When cubic ordered Mg0.25Zn0.75Se (P-43m, No. 215) is calculated with PET-OMAD-S (machine-learned potential), the VRH shear modulus G is 23.46 GPa, the polycrystalline Young's modulus (Hill) is 61.89 GPa, the highest zone-center phonon frequency of the computed cell is 296.2 1/cm, the mixing energy relative to ZnSe and MgSe in the F-43m structure is 11.89 meV per atom, the νH is 0.319 and the vL (polycrystal) is 4.299 km s⁻¹.
We ran PBEsol on rutile GeO2 (P42/mnm) (+1.5% biaxial strain in the (100) plane) and found that its VRH shear modulus G is 129.8 GPa, its polycrystalline Young's modulus (Hill) is 324.1 GPa, its E(ε) − E(0) is 5.011 meV per atom, its average in-plane normal stress (+ tensile, − compressive) is 5.769 GPa and its νH is 0.249. In the lab, unstrained GeO2 (rutile structure, P42/mnm) shows a shear modulus of 150.8 GPa (298 K, isotropic average). In the lab, unstrained GeO2 (tetragonal, P42/mnm) shows a Young's modulus of 378 GPa and a Poisson's ratio of 0.26 (isotropic average).
We ran PBEsol on trigonal AlN2Y (P3m1, No. 156) (+3% equibiaxial strain in (0001)) and found that its VRH shear modulus G is 43.13 GPa, its polycrystalline Young's modulus (Hill) is 116.1 GPa, its elastic modulus C11 is 180.0 GPa, its elastic modulus C12 is 93.99 GPa and its elastic modulus C13 is 106.6 GPa.
When tetragonal AgLaSb2 (P4/nmm, No. 129) is calculated with PET-OMAD-S (machine-learned potential), the VRH shear modulus G is 28.71 GPa, the polycrystalline Young's modulus (Hill) is 75.28 GPa, the elastic modulus C11 is 108.9 GPa, the elastic modulus C12 is 58.09 GPa, the elastic modulus C13 is 44.72 GPa and the elastic modulus C33 is 90.89 GPa.
We ran PBEsol on fluorite CdF2 and found that its VRH shear modulus G is 31.70 GPa, its polycrystalline Young's modulus (Hill) is 86.75 GPa, its elastic modulus C11 is 182.2 GPa, its elastic modulus C12 is 73.41 GPa and its elastic modulus C44 is 21.74 GPa. When it is measured, the shear modulus is 33 GPa, the C11 is 184 GPa (fluorite, single crystal, 295 K), the C12 is 66.7 GPa and the C44 is 21.7 GPa (fluorite, single crystal, 300 K, ultrasonic).
When NaNCO (R3m) (+1.2% biaxial strain in the (0001) plane) is calculated with PBEsol, the VRH shear modulus G is 5.88 GPa, the polycrystalline Young's modulus (Hill) is 16.34 GPa, the elastic modulus C11 is 32.69 GPa, the elastic modulus C12 is 11.57 GPa and the elastic modulus C13 is 18.67 GPa.
When cubic ordered Zr0.25Ti0.75C (Pm-3m, No. 221) is calculated with PET-OMAD-S (machine-learned potential), the VRH shear modulus G is 142.8 GPa, the polycrystalline Young's modulus (Hill) is 354.5 GPa, the highest zone-center phonon frequency of the computed cell is 664.7 1/cm, the mixing energy relative to ZrC and TiC in the Fm-3m structure is 81.65 meV per atom, the νH is 0.241 and the vL (polycrystal) is 8.747 km s⁻¹.
We ran PBEsol on cubic HI3K4 (Pm-3m, No. 221) and found that its VRH shear modulus G is 6.49 GPa, its polycrystalline Young's modulus (Hill) is 16.54 GPa, its highest zone-center phonon frequency of the computed cell is 212.6 1/cm, its νH is 0.275, its vL (polycrystal) is 2.754 km s⁻¹ and its isotropic aggregate VS is 1.533 km s⁻¹.